DFT results

1. Hf2Ge (I4/mcm), (100) surface, 13.1 Å film: DFT-PBEsol electronic density of states near the Fermi level (within about 0.2 eV) 0.632 states/eV per atom
2. ZnCd2MgO4 (Cm): DFT (r2SCAN) cell parameter a 12.46 angstrom, lattice constant b 3.397 angstrom, c-axis length 11.90 angstrom, angle between the a and c axes of the conventional cell 117.9 degrees
3. IrMn3Nb2 (P63/mmc), neutral Mn antisite on the Nb site, 36-atom cell: TM (remark: doubtful: the moment doesn't fit the electron count, so bands are partly filled on this k-mesh) total magnetization of the cell 2.193 Bohr magnetons, max. atomic spin moment m_s 3.339 Bohr magnetons
4. Mn2FeCo (I-4m2): MEAM (force field) lowest zone-center optical phonon frequency (negative if imaginary) 153.1 1/cm
5. chalcopyrite CuBS2, substitutional Ti impurity at the Cu site, 10% Ti: DFT (r2SCAN) total magnetization of the cell 2.926 Bohr magnetons, max. atomic spin moment m_s 1.558 Bohr magnetons
6. GaInSb2 (Pmc21), (110) surface, 15.4 Å film: SCAN+rVV10 electron affinity 4.15 eV
7. Hf3Fe2Si4 (C2/m): MACE-MPA-0 (machine-learned potential) G_VRH 94.56 GPa, isotropic Young's modulus in the Voigt–Reuss–Hill (VRH) scheme 237.5 GPa, Poisson's ratio from the Hill-averaged bulk and shear moduli 0.256, longitudinal sound velocity v_l (polycrystalline) 5.541 km/s, polycrystalline shear wave velocity 3.174 km/s, Debye temperature from elastic wave velocities 426.4 K
8. LaNiCu11 (P-1), neutral Cu vacancy (next to 8 Cu and 2 Ni), 26-atom cell: DFT (r2SCAN) electronic density of states near the Fermi level (within about 0.4 eV) 0.382 states/eV per atom
9. CoCaTeO5 (C2/c), (010) surface, 9.2 Å film: hybrid DFT (HSE06) ionization potential 6.02 eV
10. Ga2GeO5 (Pnnm), substitutional vanadium impurity at the Ge site, 1 in 4: DFT (r2SCAN) theoretical largest spacing between adjacent energy levels near the Fermi level 2.175 eV, theoretical energy separation between the highest filled and lowest empty states 0.804 eV
11. W2Ba3O9 (R-3c), substitutional Mg impurity at the W site, 1 in 4: DFT-PBEsol total magnetization of the cell 4 Bohr magnetons, max. atomic spin moment m_s 0.674 Bohr magnetons
12. Cu12PtCo (R-3): EAM (force field) (remark: not the ground state) C44 48.59 GPa, max. Γ phonon freq. (computed cell) 288.0 1/cm, enthalpy of mixing ΔH_mix from the R-3 end members PtCu6 and CoCu6 4.809 meV atom⁻¹, Poisson's ratio from the Hill-averaged bulk and shear moduli 0.288, longitudinal sound velocity v_l (polycrystalline) 4.271 km/s, polycrystalline shear wave velocity 2.330 km/s
13. InBiZnS4 (Imma), neutral In vacancy, 28-atom cell, from the pure elements: PET-OMat-S (machine-learned potential) formation energy 3.99 eV
14. RuPbO3 (P21/m): SevenNet-0+D3(BJ) (machine-learned potential) (remark: doubtful: it relaxed to a cell whose proportions differ from the given one's by over 8%) mean atomic volume 13.3 Å³/atom
15. ZnMgLi2N2 (R3m), (11-20) surface, 5.2 Å film: r²SCAN+D4 electron affinity 2.74 eV
16. ZrSe2I2, substitutional Te impurity at the Se site (site 1 of 2) in a sheet, 1 in 12: hybrid DFT (HSE06) (remark: doubtful) electron affinity 4.21 eV
17. GaIn3N2As2 (Amm2), neutral In vacancy (site 1 of 2), 32-atom cell, from the pure elements: DFT-PBEsol formation energy 2.23 eV
18. Cu2Ag (I4/mmm), (110) surface, 5.7 Å film: DFT-PBEsol electronic density of states near the Fermi level (within about 0.2 eV) 0.342 states/eV per atom
19. Zr2HfS3Se3 (R3): r²SCAN+D3(BJ) mean atomic volume 24.0 Å³/atom
20. ZnBeTe2 (Cm), substitutional In impurity at the Zn site (site 2 of 2), 1 in 8: r²SCANh theoretical largest spacing between adjacent energy levels near the Fermi level 1.526 eV, theoretical energy separation between the highest filled and lowest empty states 0.398 eV, total magnetization of the cell 1 Bohr magnetons, max. atomic spin moment m_s 0.235 Bohr magnetons
21. filled skutterudite Ru4CeP12: hybrid DFT (HSE06) theoretical largest spacing between adjacent energy levels near the Fermi level 0.917 eV, theoretical energy separation between the highest filled and lowest empty states 0.917 eV [lab value: optical gap = 0.2 eV (filled skutterudite, optical)]
22. antifluorite Mg2C, substitutional Mn impurity at the Mg site, 1 in 32: DFT-PBEsol theoretical largest spacing between adjacent energy levels near the Fermi level 0.241 eV, theoretical energy separation between the highest filled and lowest empty states 0.241 eV
23. sillimanite (Al2SiO5), substitutional S impurity at the O site (next to 1 Si), 1 in 20: hybrid DFT (HSE06) theoretical largest spacing between adjacent energy levels near the Fermi level 5.781 eV, theoretical energy separation between the highest filled and lowest empty states 5.781 eV [lab value: undoped Al2SiO5 (Pnma): band gap = 9.1 eV (single crystal, XPS valence edge plus core-level electron energy loss onset)]
24. Hf2Ni4ZnIn (P-3m1), (10-10) surface, 10.8 Å film: DFT (r2SCAN) average nearest-neighbor distance ⟨d_NN⟩ 2.446 angstrom, film thickness (nucleus to nucleus) 9.452 angstrom, separation of the closest pair of atoms 2.294 angstrom
25. GaNi2GeO6 (R3), neutral O vacancy (site 1 of 2), 40-atom cell, from the pure elements: hybrid DFT (HSE06) (remark: doubtful: it includes the strain energy of another functional's geometry) formation energy 1.59 eV
26. PdYGe2 (P21/m), substitutional Zr impurity at the Y site, 1 in 8: SevenNet-0 (machine-learned potential) energy of substitution 0.97 eV
27. AlGa3Sb4 (P-4m2), substitutional In impurity at the Ga site (site 1 of 2), 1 in 12: r²SCAN+SOC energy of substitution 0.10 eV
28. Zn8Mg3Ca (Cm), neutral Mg vacancy (next to 4 Mg and 12 Zn), 36-atom cell: DFT (r2SCAN) mean outward displacement of first-shell atoms from the defect site -0.030 angstrom, max. displacement of host atoms 0.207 angstrom
29. InCaF6 (Fm-3m), (001) surface, 17.2 Å film: DFT (r2SCAN) electronic density of states near the Fermi level (within about 0.2 eV) 1.999 states/eV per atom
30. HfGeO4 (P4/nbm), (100) surface, 12.7 Å film: DFT-PBEsol ionization potential 7.52 eV
31. Cd3Mg2S2Se3 (Cm): r²SCAN+SOC conduction-band effective mass 0.18 m_e
32. LiLa2TaO6 (R-3), (11-20) surface, 11.3 Å film: hybrid DFT (HSE06) (remark: doubtful: the cells may differ in a second way, such as a distortion that only some of them made, so their differences needn't come from the stated change) ionization potential 7.44 eV